Computed values

orthorhombic TiGeSi (F222) by DFT (PBE) -> density of states within about 0.2 eV of the Fermi level 0.360 states/eV per atom
CuGaTi2Se6 (P4/mmm) by DFT (PBE) -> density 4.787 g/cm³, mean distance to the nearest neighbour 2.667 Å, lattice constant a 4.974 Å, lattice constant c 9.854 Å, mean distance from the Se site to its 2 nearest neighbours 2.488 Å
RbFe2Bi2 (I4/mmm), spins ferromagnetic by DFT (PBEsol) -> formation energy 0.1 eV per atom
trigonal Ti2Nb3VN6 (P3m1) by SevenNet-l3i5 (machine-learned potential) -> formation energy -1.2 eV per atom
monoclinic Y2SiGeO7 (Cm) by r2SCAN meta-GGA -> theoretical smallest direct gap 5.108 eV
hexagonal In2GaAlO6 (P-6m2), (0001)-plane biaxial strain: -2.25% by DFT (PBEsol) -> energy relative to the unstrained cell 13.07 meV/atom, mean in-plane stress, positive in tension -8.306 GPa
rhombohedral Ge2Si5 (R3m) by DFT (PBE) -> volume 21 Å³ per atom
zincblende aluminium arsenide, uniaxial strain ε = +1.5% along [001] by PBE+D3(BJ) -> energy relative to the unstrained cell 1.155 meV/atom, uniaxial stress, positive in tension 1.120 GPa
orthorhombic disodium metasilicate (Cmc2_1), (010)-plane biaxial strain: +2.4% by GLLB-SC -> electron effective mass 0.54 electron masses
rhombohedral Ag2TaNbO6 (R-3) by DFT (PBEsol) -> hole mass (harmonic mean over directions) 1.625 m_e, shear modulus (Hill average) 68.65 GPa, Young's modulus (Hill average) 184.4 GPa, elastic constant C11 302.0 GPa, elastic constant C12 130.3 GPa
rhombohedral strontium zirconium trioxide (R3m) by PW91 (remark: doubtful: it includes the strain energy of another functional's geometry) -> formation energy -3.3 eV per atom; vs observed: SrZrO3 (Pnma): formation enthalpy -1778.2 kJ/mol (298 K)
monoclinic TiNbMoSi6 (P2), (001)-plane biaxial strain: +2.25% by DFT (PBEsol) -> volume 14 Å³ per atom
rocksalt rubidium chloride (Fm-3m) by SevenNet-0 (machine-learned potential) -> volume 38 Å³ per atom; vs observed: volume 35.63 Å³/atom (diffraction)
orthorhombic CuInF4 (Cmmm) by DFT (PBE) -> lowest optical phonon at the zone centre (negative if imaginary) 55.88 cm⁻¹
WC-type NbN (P-6m2), at 4 GPa by DFT (PBE) -> lowest optical phonon at the zone centre (negative if imaginary) 514.4 cm⁻¹
monoclinic YSc2In3N6 (C2/m), +1.5% biaxial strain in (010), no Poisson relaxation by HSE03 -> theoretical band gap 2.6 eV
LuTaO4 (P-4m2) by GW (G0W0@PBE) (remark: doubtful) -> theoretical band gap 2.5 eV
tetragonal NaEuGa6 (P4/mmm) by DFT (PBE) -> largest spin moment on one atom 6.456 μB
rhombohedral ordered Ga0.5Al0.5N (R3m), (11-20)-plane biaxial strain: +1% by DFT (PBEsol) -> theoretical smallest direct gap 2.464 eV
γ-magnesium dihydride (Pbcn), (001)-plane biaxial strain: +1% by HSE06 hybrid DFT -> theoretical band gap 4.8 eV
Zn2SeTe (R3m), +0.5% biaxial strain in the (0001) plane by Stillinger-Weber (force field) -> lowest optical phonon at the zone centre (negative if imaginary) 76.13 cm⁻¹
zincblende chromium(III) phosphide by r2SCAN meta-GGA -> theoretical band gap 0.0 eV
tetragonal BaMnSb2 (I4/mmm), (001)-plane biaxial strain: +3% by MACE-MPA-0 (machine-learned potential) -> energy relative to the unstrained cell 9.788 meV/atom, mean in-plane stress, positive in tension 1.637 GPa
monoclinic aluminum orthotantalate (Cm), Cm ordering, 50% unlike pairs by HSE03 (remark: doubtful: it includes the strain energy of another functional's geometry) -> energy relative to the Cmc21 order -41.15 meV/atom